## tetragonal MnCoNi₆ intermetallic in P4/mmm
GGA-PBEsol results
energy of formation: 0.0 eV/atom

## ScPb2PS6 in Fm-3m
GGA-PBE results
density of states within about 0.2 eV of the Fermi level: 0.452 states/eV per atom

## trigonal W₃SnS₇Se in P3m1
GFN1-xTB (tight binding) results
hole mass (harmonic mean over directions): 1.474 m_e

## molybdenum diselenide, atomically thin sheet, uniaxially strained by +1% along a shortest lattice vector
rev-vdW-DF2 results
electron affinity: 4.0 eV

## MgLi2 in Fd-3m
LDA results
lowest optical phonon at the zone centre (negative if imaginary): 99.90 cm⁻¹

## hexagonal praseodymium nickel indium germanide Pr₇Ni₅In₆Ge₃ in P6̄
GGA-PBE results
energy of formation: -0.6 eV/atom

## InNbO4 in Cmmm, on the lattice of BiNbO4
r²SCAN results
mean electron mass: 0.48 m_e

## trigonal tin niobium sulfide SnNbS₄ in P3m1, keeping the SnPtS₄ lattice
r2SCAN+D3(BJ) results
mean distance to the nearest neighbour: 2.529 Å
mean distance from the Nb site to its 6 nearest neighbours: 2.513 Å

## BiScO3 in Pnma
GGA-PBEsol results
mean electron mass: 0.56 m_e

## orthorhombic hafnium zirconium nitride Hf₃ZrN₄ in Cmmm
GGA-PBEsol results
density of states within about 0.2 eV of the Fermi level: 0.296 states/eV per atom

## tetragonal lithium lanthanum zinc germanide LiLaZn₄Ge₄ in P4mm, +3% axial strain along [110] at fixed cross-section
GGA-PBEsol results
calculated band gap: 0.0 eV

## cubic rubidium osmium oxide RbOs₂O₆ in Fd3̄m, (001) plane strained biaxially by +3%
GGA-PBEsol results
density: 6.961 g/cm³
mean distance to the nearest neighbour: 2.045 Å
shortest distance from Rb to its first shell of neighbours: 3.067 Å
longest distance from Rb to its first shell of neighbours: 3.263 Å
strain normal to the (001) plane: -2.367 %

## PtPd7Si4 in Pmm2, on the lattice of PtNi7Si4
GGA-PBEsol results
mean distance to the nearest neighbour: 2.330 Å
mean distance from the Pd site to its first shell of neighbours: 2.545 Å

## LaBi3O8 in Cm
r²SCAN results
remark: doubtful: the result may have an error that comes from the set-up or the analysis
hole mass (harmonic mean over directions): 2.805 m_e

## hexagonal vanadium tantalum carbide VTaC₂ in P6̄m2
MACE-MPA-0 (machine-learned potential) results
bulk modulus: 340 GPa

## Ba2RuNbO6 in P4/mmm
GGA-PBEsol results
volume: 13 Å³/atom

## trigonal Al₄Se₃S in P3m1
GW (G₀W₀@PBE) results
calculated smallest direct gap: 3.332 eV

## matlockite-type bismuth oxybromide, (001) plane strained biaxially by +0.8%
PBE+D3(BJ) results
static permittivity: 47

## orthorhombic InBN₂ in Pmma
rev-vdW-DF2 results
volume: 13 Å³/atom

## tetragonal cesium gold thallium iodide Cs₂AuTlI₆ in P4/mmm, under an applied pressure of 2 GPa
GGA-PBE results
volume: 41 Å³/atom

## orthorhombic cadmium mercury zinc selenide Cd₃Hg₃Zn₂Se₈ in Cmm2, +2.4% biaxial (001) strain at constant perpendicular cell length
GGA-PBEsol results
lowest optical phonon at the zone centre (negative if imaginary): 25.91 cm⁻¹

## monoclinic hafnium trisulfide in P2₁/m
r2SCAN+D3(BJ) results
volume: 20 Å³/atom

## InNiO3 in P4mm
PET-OMat-S (machine-learned potential) results
remark: not the ground state
volume: 12 Å³/atom

## rhombohedral SnSiC₂ in R3m, +2.4% biaxial (0001) strain at constant perpendicular cell length
PBE0@PBE results
calculated band gap: 2.5 eV

## tetragonal zirconia in P4₂/nmc, (001) plane strained biaxially by -2%
GGA-PBE results
static permittivity: 48
lab value: unstrained ZrO2 (tetragonal, P42/nmc): static permittivity = 26 (ceramic, 298 K, at 100 kHz)

## orthorhombic gadolinium titanium antimonide GdTiSb₃ in Pbcm
PBE+U results
energy of formation: -0.7 eV/atom

## tetragonal tin bismuth telluride SnBi₂Te₄ in I4̄m2, -0.5% [001] uniaxial strain
GGA-PBE results
mean transverse strain: 0.018 %

## rhombohedral CdZnSi₂O₆ in R3
GGA-PBEsol results
energy of formation: -2.2 eV/atom

## NbWCo4 in P-6m2, +2.4% shear strain between [0001] and [1-100]
r²SCAN results
mean distance to the nearest neighbour: 2.446 Å
shortest distance from W to its first shell of neighbours: 2.665 Å
longest distance from W to its first shell of neighbours: 2.903 Å

## orthorhombic indium oxide in Pbca, (001) plane strained biaxially by +1.5%
PET-MAD-S 1.6 (machine-learned potential) results
volume: 13 Å³/atom
lab value: unstrained In2O3 (R-3c): volume = 12.61 Å³/atom (diffraction)

## monoclinic K₆Si₂O₇ in P2₁/c, (100) plane strained biaxially by +1.5%
r²SCAN results
longest distance from O to its first shell of neighbours: 1.687 Å
strain normal to the (100) plane: -1.243 %

## c-boron nitride
CHGNet 0.3.0 (machine-learned potential) results
volume: 6 Å³/atom
lab value: volume = 5.91 Å³/atom (diffraction)